Calculated properties

formula, space group, case, method, remark, result, observed
fluorite-type CoSi2, Fm-3m, -, DFT-LDA, -, electronic DOS in a window of about ±0.2 eV centered on the Fermi energy 0.343 states/eV per atom; average vF 7.444 10⁵ m/s, -
TiN, -, "ε_[110] = +1.5%, uniaxial", WC, -, electronic DOS in a window of about ±0.2 eV centered on the Fermi energy 0.409 states/eV per atom; average vF 7.196 10⁵ m/s, -
dhcp Al, -, -, optB88-vdW, -, electronic DOS in a window of about ±0.2 eV centered on the Fermi energy 0.432 states/eV per atom; average vF 12.51 10⁵ m/s, -
TiWCo4, F-43m, -, DFT (PBEsol), doubtful, electronic DOS in a window of about ±0.2 eV centered on the Fermi energy 1.585 states/eV per atom, -
GeSi4C4Sn, P3m1, -2% (10-10) biaxial strain, DFT-LDA, -, electronic DOS in a window of about ±0.2 eV centered on the Fermi energy 0.087 states/eV per atom, -
TiNiSi2, P4/mmm, +1.5% (010) biaxial strain, rSCAN, -, electronic DOS in a window of about ±0.2 eV centered on the Fermi energy 0.486 states/eV per atom; average vF 4.362 10⁵ m/s, -
NiCu5, C2/m, -1% (001) biaxial strain, r2SCAN meta-GGA, -, electronic DOS in a window of about ±0.2 eV centered on the Fermi energy 0.391 states/eV per atom; elastic strain energy 2.697 meV per atom; avg. in-plane stress (+ = tension) -3.550 GPa, -
MoReSe4, P-6m2, P = 6 GPa, r2SCAN+rVV10, -, electronic DOS in a window of about ±0.2 eV centered on the Fermi energy 0.513 states/eV per atom, -
Zn5Sn, R32, -, DFT (PBE), -, electronic DOS in a window of about ±0.2 eV centered on the Fermi energy 0.265 states/eV per atom, -
Pd, -, P = 10 GPa, LAK, -, electronic DOS in a window of about ±0.2 eV centered on the Fermi energy 2.062 states/eV per atom; average vF 2.785 10⁵ m/s; ħω_p (directional average) 6.992 eV; ⟨ρλ⟩ (orientational average) 4.859 10⁻¹⁶ Ω m², "Pd (Fm-3m) at ambient pressure: plasma energy = 6.5 eV (crystalline, Drude fit)"
HfRhGe, P-62m, -2% biaxial strain in the (0001) plane, r2SCAN meta-GGA, -, electronic DOS in a window of about ±0.2 eV centered on the Fermi energy 0.495 states/eV per atom; avg. in-plane stress (+ = tension) -5.872 GPa, -
Pb2FeNbO6, P4/mmm, at the lattice parameters of Ba2FeNbO6, DFT-LDA, -, electronic DOS in a window of about ±0.2 eV centered on the Fermi energy 0.313 states/eV per atom; spin polarization ratio near the Fermi energy -46.07 %; max. atomic spin moment ms 3.052 μ_B, "unstrained PbFe0.5Nb0.5O3 (alloy, rhombohedral perovskite, R3): ordered moment = 2.55 μB (polycrystal, for Fe, 4.2 K, neutron diffraction)"
L12 Pd3Fe, Pm-3m, -, DFT (PBEsol), -, electronic DOS in a window of about ±0.2 eV centered on the Fermi energy 0.901 states/eV per atom; average vF 2.964 10⁵ m/s; spin polarization ratio near the Fermi energy -46.17 %; max. atomic spin moment ms 3.247 μ_B, "ordered moment = 3 μB (for Fe, neutron diffraction)"
TaWGe2Si2, C2/m, +3% (010) biaxial strain, DFT-LDA, "doubtful: the k-mesh, or the interpolation on it, may be too coarse", electronic DOS in a window of about ±0.2 eV centered on the Fermi energy 0.277 states/eV per atom, -
IrNiGe2, Pmn21, +2% biaxial strain in the (001) plane, DFT (PBEsol), -, electronic DOS in a window of about ±0.2 eV centered on the Fermi energy 0.222 states/eV per atom; elastic strain energy 9.366 meV per atom; avg. in-plane stress (+ = tension) 5.107 GPa, -
NiCu5Al2, R-3m, -, DFT-LDA, -, electronic DOS in a window of about ±0.2 eV centered on the Fermi energy 0.315 states/eV per atom, -
CuO, P42/mmc, -, DFT (PBEsol), -, electronic DOS in a window of about ±0.2 eV centered on the Fermi energy 0.546 states/eV per atom; average vF 3.062 10⁵ m/s, -
TiHf2NbSi4, Pmmm, [010]–[001] shear strain: +3.6%, LAK, -, electronic DOS in a window of about ±0.2 eV centered on the Fermi energy 0.478 states/eV per atom, -
In2PSb, R3m, -2% biaxial strain in the (0001) plane, DFT (PBE), -, electronic DOS in a window of about ±0.2 eV centered on the Fermi energy 0.060 states/eV per atom; elastic strain energy 7.641 meV per atom; avg. in-plane stress (+ = tension) -2.010 GPa, -
Ge2As2STe4, Cm, at the lattice parameters of Ge2In2STe4, MS2, -, electronic DOS in a window of about ±0.2 eV centered on the Fermi energy 0.140 states/eV per atom, -
PtNiSi2, Pmc21, "ε_[010] = +3.6%, uniaxial", DFT (PBEsol), -, electronic DOS in a window of about ±0.2 eV centered on the Fermi energy 0.287 states/eV per atom; elastic strain energy 9.603 meV per atom; uniaxial stress σ (positive in tension) 6.097 GPa, -
B2 FeCo, Pm-3m, -, DFT (PBEsol), -, electronic DOS in a window of about ±0.2 eV centered on the Fermi energy 0.707 states/eV per atom; average vF 3.478 10⁵ m/s; spin polarization ratio near the Fermi energy -58.26 %; max. atomic spin moment ms 2.807 μ_B, "ordered moment = 3.05 μB (ordered CsCl type, for Fe, approximate)"
Ta2WN3, R32, -, DFT (PBEsol), -, electronic DOS in a window of about ±0.2 eV centered on the Fermi energy 0.343 states/eV per atom, -
Ca2CuO2Cl2, I4/mmm, +2.4% (001) biaxial strain, r2SCAN meta-GGA, -, electronic DOS in a window of about ±0.2 eV centered on the Fermi energy 0.137 states/eV per atom; elastic strain energy 11.01 meV per atom; avg. in-plane stress (+ = tension) 4.482 GPa, -